DFT results

ZrTiSb [I4/mmm] | DFT-r2SCAN | volume: 20.7 Å³ per atom
Hf4TlC3 [P63/mmc, No. 194] | DFT-r2SCAN | volume: 15.1 Å³ per atom
zircon dysprosium orthovanadate | DFT-r2SCAN | volume: 13.3 Å³ per atom; vs experiment: volume 13.34 Å³/atom (diffraction)
TmCrO4 [I41/amd] | DFT-HSE06 | volume: 12.6 Å³ per atom; vs experiment: volume 12.74 Å³/atom (diffraction)
orthorhombic palladium diselenide [Pbca, No. 61] | r2SCAN+rVV10 | volume: 21.9 Å³ per atom; vs experiment: volume 21.20 Å³/atom (diffraction)
fluorite-type cobalt disilicide | DFT-r2SCAN | volume: 12.5 Å³ per atom; vs experiment: volume 12.87 Å³/atom (diffraction)
Sb2TeSe2 [R-3m, No. 166] | r2SCAN+D4 | volume: 29.2 Å³ per atom; vs experiment: Sb2TeSe2 (R3m): volume 28.79 Å³/atom (diffraction)
LiTaTeO6 [P-421m, No. 113] | r2SCAN+rVV10 | volume: 11.5 Å³ per atom